crystal & symmetry & case & lab value & theory & remark & result \\
\hline
mercury indium arsenide HgInAs & No. 12 & - & - & DFT (PBEsol) & - & mean atomic volume 23.2 Å3/atom \\
intermetallic TaNb2Co2Al7 & No. 8 & - & - & SevenNet-0 (machine-learned potential) & - & mean atomic volume 15.2 Å3/atom \\
intermetallic Fe5Ni2 & No. 12 & - & - & DFT (PBEsol) & - & net spin moment 1.97 Bohr magnetons per atom \\
yttrium lutetium titanium oxide YLuTi2O7 & No. 5 & - & - & DFT (PBEsol) & doubtful & average electron effective mass 2.57 m0 \\
inverse Heusler Mn2CoGe & No. 216 & (001) biaxial strain, ε∥ = -2.25%, ε⊥ = 0 & unstrained Mn2CoGe (F-43m): saturation moment per atom 0.7475 μB (polycrystal, 5 K, SQUID) & DFT-LDA & - & net spin moment 0.74 Bohr magnetons per atom \\
As2 Po2 Se1 & No. 166 & - & - & LAK & doubtful: the gap is so narrow that the bands may be crossed or inverted & calculated electronic band gap 0.05 eV \\
Ca2 Cl1 Fe1 O3 & No. 129 & - & - & r2SCAN+D3(BJ) & - & net spin moment 0.68 Bohr magnetons per atom \\
potassium silver hydride K3AgH4 & No. 44 & - & - & PET-OMat-S (machine-learned potential) & - & lowest ω_opt(Γ) (< 0 if imaginary) -247.8 cm-1 \\
InGa4P2As3 & Imm2 & - & - & PET-OMat-S (machine-learned potential) & - & mean atomic volume 23.7 Å3/atom \\
C6H2B2Cl2Te4 & P-1 & at 2 GPa & - & G0W0+BSE & - & Eb^exc of the direct-exciton ground state 0.512 eV; lowest dipole-allowed exciton energy 2.664 eV; n at 589 nm including e–h interaction 2.482 \\
lanthanum manganese oxide La2Mn2O5 & No. 55 & - & - & r2SCAN meta-GGA & - & cell length a 5.422 Å; lattice constant b 10.76 Å; c lattice constant 3.963 Å; mass density 6.716 g/cm3; mean distance to the closest neighbouring atom 2.083 Å; shortest O–neighbor distance in the first coordination shell 1.961 Å \\
intermetallic Rh3IrAl4 & No. 123 & (110) plane strained biaxially by +1% & - & DFT-LDA & - & D(E) averaged from about 0.2 eV below to about 0.2 eV above EF 0.324 states/eV per atom \\
Cd2PbSe2Te & P3m1 & - & - & HSE06 hybrid DFT & - & average electron effective mass 0.20 m0 \\
As4 S1 Sc6 Te1 & No. 12 & -2% strain applied along the [001] axis & - & r2SCAN meta-GGA & - & mean atomic volume 20.6 Å3/atom \\
zinc selenide & No. 217 & - & ZnSe (F-43m): band gap 2.6 eV (0 K) & HSE06 hybrid DFT & - & calculated electronic band gap 2.74 eV \\
magnesium copper sulfide Mg4CuS5 & No. 71 & - & - & r2SCAN meta-GGA & - & mass density 3.140 g/cm3; mean distance to the closest neighbouring atom 2.541 Å; cell length a 3.640 Å; lattice constant b 5.106 Å; c lattice constant 18.27 Å; ⟨d⟩ from the S site to its 6 NNs 2.571 Å \\